{"compound": "Ge4N8SiSn", "space_group": "I-4, no. 82", "method": "PET-OMat-S (machine-learned potential)", "elastic constant C44 [GPa]": 114.4, "Poisson's ratio (Hill average)": 0.293, "Vickers hardness (empirical estimate) [GPa]": 12.88, "longitudinal speed of sound in a polycrystal [km/s]": 7.318, "transverse speed of sound in a polycrystal [km/s]": 3.957, "elastic Debye temperature [K]": 574.9}
{"compound": "BaBiBrCa", "space_group": "R-3m, no. 166", "method": "LAK", "mean electron mass [m_e]": 0.22}
{"compound": "GeAl2S4", "space_group": "C2/m", "method": "PET-MAD-S 1.6 (machine-learned potential)", "remark": "without LO-TO splitting", "top optical phonon [cm-1]": 425}
{"compound": "AlAsIn2P2", "space_group": "P3m1, no. 156", "method": "HSE06", "calculated smallest direct gap [eV]": 1.402, "hole mass (harmonic mean over directions) [m_e]": 0.229}
{"compound": "OSe2VY", "space_group": "C2/m, no. 12", "system": "AFM, alternating (001) planes", "method": "PBEsol", "density [g/cm³]": 6.050, "mean distance to the nearest neighbour [Å]": 2.304}
{"compound": "In4AlN4Sb", "space_group": "R3m", "method": "PET-MAD-S 1.6 (machine-learned potential)", "elastic constant C11 [GPa]": 157.7, "elastic constant C12 [GPa]": 79.68, "elastic constant C13 [GPa]": 22.61, "elastic constant C33 [GPa]": 99.45, "elastic constant C44 [GPa]": -9.03}
{"compound": "C7H8O2Te", "space_group": "P-1, no. 2", "system": "at a pressure of 1 GPa", "method": "r2SCAN+D3(BJ)", "longest distance from O to its first shell of neighbours [Å]": 1.429, "change in volume [%]": -7.045}
{"compound": "AsP3Pd2Sr", "space_group": "Imm2, no. 44", "system": "+0.8% (010) biaxial strain", "method": "r²SCAN", "volume [Å³/atom]": 20.5}
{"compound": "LuOSi", "space_group": "R-3m, no. 166", "method": "SevenNet-l3i5 (machine-learned potential)", "volume [Å³/atom]": 16.0}
{"compound": "Cu2C3S3", "space_group": "P-1", "system": "at 6 GPa", "method": "HSE06", "calculated band gap [eV]": 0.00}
{"compound": "O4PRb2Tl", "space_group": "Imm2, no. 44", "system": "constrained to the K2TlPO4 lattice", "method": "GW (G0W0 from r2SCAN)", "calculated band gap [eV]": 5.88}
{"compound": "Cd3Mg3S2Se4", "space_group": "P3m1, no. 156", "system": "uniaxially strained by -3% along [11-20]", "method": "LDA", "calculated band gap [eV]": 1.08}
{"compound": "AuLa3N3", "space_group": "P4/mmm, no. 123", "system": "uniaxially strained by +1.5% along [100]", "method": "SOGGA", "density of states within about 0.2 eV of the Fermi level [states/eV per atom]": 0.263, "energy relative to the unstrained cell [meV/atom]": 1.837, "uniaxial stress, positive in tension [GPa]": 2.311}
{"compound": "GaPW", "space_group": "C2, no. 5", "method": "PBEsol", "remark": "doubtful: it relaxed to a cell whose proportions differ from the given one's by over 8%", "volume [Å³/atom]": 13.9}
{"compound": "Fe3Ni5", "space_group": "R-3m, no. 166", "system": "at a pressure of 2.5 GPa", "method": "MS-B86bl", "net moment [μB/atom]": 1.40}
{"compound": "ZrPt2In", "space_group": "Pm-3m", "method": "PET-OMAD-S (machine-learned potential)", "transverse speed of sound in a polycrystal [km/s]": 1.504, "elastic Debye temperature [K]": 192.8}
{"compound": "BeMg3S4", "space_group": "I-42m, no. 121", "method": "PET-OMat-S (machine-learned potential)", "energy of formation [eV/atom]": -1.30}
{"compound": "HfNi4Si4Ti2Zr", "space_group": "Cm, no. 8", "system": "uniaxially strained by +0.8% along [100]", "method": "v2-sregTM", "density of states within about 0.4 eV of the Fermi level [states/eV per atom]": 0.644}
{"compound": "AgCr3Se8", "space_group": "C2/m, no. 12", "system": "AFM, alternating (010) planes", "method": "r2SCAN+rVV10", "largest spin moment on one atom [μB]": 3.091}
{"compound": "N2TaTiZr2", "space_group": "Amm2, no. 38", "method": "PET-OMat-S (machine-learned potential)", "lowest optical phonon at the zone centre (negative if imaginary) [cm⁻¹]": -92.55}
{"compound": "Ge4MnRu3", "space_group": "R3, no. 146", "method": "HSE06", "density of states within about 0.2 eV of the Fermi level [states/eV per atom]": 0.180, "spin polarisation near the Fermi level [%]": 2.08, "largest spin moment on one atom [μB]": 3.867}
{"compound": "akimotoite (MgSiO3)", "space_group": "R-3", "system": "+1.5% biaxial strain in the (11-20) plane", "method": "PET-OMAD-S+D3(BJ) (machine-learned potential)", "volume [Å³/atom]": 8.9, "measured": "unstrained MgSiO3 (R-3): volume = 8.75 Å³/atom (diffraction)"}
{"compound": "Rb2TiCl5", "space_group": "P4/mmm", "method": "SevenNet-l3i5 (machine-learned potential)", "remark": "without LO-TO splitting", "top optical phonon [cm-1]": 307}
{"compound": "MgZnS2", "space_group": "Pmc21", "system": "-3.6% uniaxial strain along [010]", "method": "PBEsol", "calculated smallest direct gap [eV]": 2.485}
{"compound": "Cd3Cl3Sb", "space_group": "Pm-3m, no. 221", "system": "constrained to the Cd3SbBr3 lattice", "method": "PBEsol", "density of states within about 0.2 eV of the Fermi level [states/eV per atom]": 0.123, "shear modulus (Hill average) [GPa]": 16.51, "Young's modulus (Hill average) [GPa]": 42.57, "elastic constant C11 [GPa]": 62.68, "elastic constant C12 [GPa]": 19.14, "elastic constant C44 [GPa]": 13.70}
{"compound": "Fe3B", "space_group": "I-42m", "system": "-3.6% biaxial strain in the (100) plane, other dimensions held", "method": "r²SCAN", "density of states within about 0.4 eV of the Fermi level [states/eV per atom]": 0.556, "spin polarisation near the Fermi level [%]": -19.97, "largest spin moment on one atom [μB]": 2.226}
{"compound": "Kr", "space_group": "Fm-3m", "system": "at 6 GPa", "method": "r2SCAN+D3(BJ)", "volume [Å³/atom]": 30.1}
{"compound": "W2MoGa2", "space_group": "P4/mbm", "method": "PBEsol", "energy of formation [eV/atom]": 0.26}
{"compound": "Y3PtCd2", "space_group": "P-3m1", "method": "SevenNet-0 (machine-learned potential)", "bulk modulus [GPa]": 75}
{"compound": "MnCoPd2Ni8", "space_group": "P-1", "system": "+2.4% biaxial strain in the (001) plane", "method": "HSE06", "calculated band gap [eV]": 0.00}
{"compound": "VZn7", "space_group": "Fm-3m", "method": "vdW-DF2", "calculated band gap [eV]": 0.00}
{"compound": "AlCo3MoTa3", "space_group": "P-6m2, no. 187", "method": "EAM (force field)", "remark": "doubtful: it relaxed to a cell whose proportions differ from the given one's by over 8%", "lowest optical phonon at the zone centre (negative if imaginary) [cm⁻¹]": 43.82}